First-principles data

Experimentally, unstrained HfS2 (P-3m1) has a highest zone-centre phonon of 336 cm⁻¹ (single crystal, Raman scattering). CdI2-type hafnium(IV) sulfide (biaxial ε_∥ = -1.2%, (0001) plane) was studied in PBE+D3(BJ) (remark: without LO-TO splitting), where its highest zone-center phonon frequency equals 340 cm⁻¹.